YCo2Si2 in I4/mmm, (103) surface, no spin / DFT (r2SCAN) / E_surf 1.93 J/m²
Cu2TiGa in Fm-3m, no. 225 / DFT (r2SCAN) / magnetic moment per atom 0.00 μ_B/atom
C49 ZrSi2(111) surface / DFT (PBEsol) / E_surf 1.75 J/m²
Sr2CoN2 in I4/mmm, no. 139 / DFT (r2SCAN) / bulk modulus B 76 GPa
Sc2SbTe in P63/mmc, (10-12) surface / r2SCAN+rVV10 / electron work function 2.98 eV
SnGe4O9 in C2, Sb on Sn's site / the study of a defect in HSE06 (with r2SCAN's lattice and size correction) / E_C − E_D (HSE06) 1.70 eV / HSE06 acceptor ionisation energy of the defect, measured from the top of the valence band 3.05 eV / distance of the deepest charge transition level from the closer band edge, calculated with HSE06 1.70 eV
Han purple (BaCuSi2O6) in I4/mmm, no. 139 / DFT (r2SCAN) / average volume per atom 13.9 A^3/atom [lab value: BaCuSi2O6 (I41/acd): volume 14.07 Å³/atom (293 K, diffraction)]
Sr3Pd4In4 in I-43m, (110) surface / DFT (r2SCAN) (remark: on the Pd side of (110), S next to Sr, H to Pd) / final-state energy for H2S dissociation onto adjacent sites (r2SCAN) -1.71 eV
Ba2Sn3S8 in C2/m / hybrid DFT (HSE06) / calculated E_gap 1.91 eV
CaLu2O4 in Pnma / DFT (r2SCAN) / bulk modulus B 127 GPa
Ag2InGaS4 in I-4, no. 82 / r2SCAN+rVV10 / E_f -0.59 eV atom⁻¹
GeSiO4 in Cmmm, no. 65 / DFT (r2SCAN) / bulk modulus B 283 GPa
K4CaF6 in R-3c, no. 167 / the study of doping limits (r2SCAN, against HSE06's band edges) / lowest Fermi level attainable by p-type doping, referenced to the VBM 0.91 eV / n-type pinning energy below the CBM 0.82 eV
Ca3Cu2O5 in Immm, no. 71 / r2SCAN+rVV10 / average volume per atom 12.0 A^3/atom
Sr2Nb8O11 in I4/mmm / DFT (PBEsol) / crystallographic density D_x 6.64 g/cm^3 / electronic DOS g(E_F) 0.40 per eV per atom
ZnTi6N4 in Cmcm, interstitial P / DFT (r2SCAN) (remark: with one N atom pushed out of its site) / change in cell volume induced by one extra phosphorus atom 22.2 Å^3
GdHO in Pnma / hybrid DFT (HSE06) / calculated E_gap 3.85 eV
Zn2TeO5 in C2/c / HSE06+D3 / calculated direct gap E_g^dir 3.53 eV / bandgap calculated with spin–orbit coupling (SOC) 3.38 eV / crystallographic density D_x 6.42 g/cm^3 / formation energy with respect to competing phases 14 meV/atom
orthorhombic Sr2Si in Pnma, no. 62 / DFT (r2SCAN) / calculated E_gap 0.62 eV
LaNi12B6 in Cmc21, no. 36 / DFT (r2SCAN) / Wulff shape elongation 1 / degree of flatness of the equilibrium particle shape 1.022 / Wulff area ratio A_{hkl}/A_total for the dominant form 14 % / Wulff-shape surface energy Σγ_hkl A_hkl/ΣA_hkl 2.31 J/m² / formation energy at a particle size of 5 nm -0.225 eV atom⁻¹ / degree of sphericity of the equilibrium crystal habit 0.97
CoGe15Te8Se8 in P1, no. 1 / DFT (r2SCAN) / bulk modulus B 28 GPa
Li2HfTeO6 in R3 / QSGW with the vertex / fundamental gap from vertex-corrected quasiparticle self-consistent GW 6.59 eV / minimum direct band gap from QSGW with vertex corrections 6.96 eV [lab value: band gap 3.98 eV (powder)]
Na6GaAs3 in P21/c, no. 14 / r2SCAN+rVV10 / shear modulus G 20 GPa / Young's modulus (Y) 50 GPa
Y4Al2O9 in P21/c, no. 14, compare: mixture / DFT (PBEsol) / GGA-PBEsol atomic volume 13.42 A^3/atom / PBEsol formation energy -3.460 eV atom⁻¹ [lab value: volume 13.60 Å³/atom (293 K, diffraction)]
Na3As-type Na3Sb / r2SCAN+rVV10 / average volume per atom 28.8 A^3/atom [lab value: volume 29.48 Å³/atom (diffraction)]
MnRh5Zn6(001) surface in Immm, no. 71 / DFT (r2SCAN) / E_surf 1.77 J/m²
Ag2Ti6O13 in C2/m, no. 12, treated as non-magnetic / DFT (r2SCAN) / E_f -2.87 eV atom⁻¹
AgIn2 in Fm-3m, no. 225 / DFT (r2SCAN) / mean E_vac for a set of vacancies 0.62 eV
Mg2RhAg in P4/mmm, no. 123 / DFT (r2SCAN) / magnetic moment per atom 0.00 μ_B/atom
Cu9Se8 in R3m, no. 160 / r2SCAN+rVV10 / shear modulus G 12 GPa / Young's modulus (Y) 35 GPa
CuP2 in P21/c, no. 14 / hybrid DFT (HSE06) / calculated E_gap 1.50 eV [lab value: band gap 1.51 eV (optical absorption edge at room temperature)]
TiSnO4(010) surface in Cmmm, no. 65 / DFT (r2SCAN) / energy change upon CO adsorption on a metal or metalloid ion -0.41 eV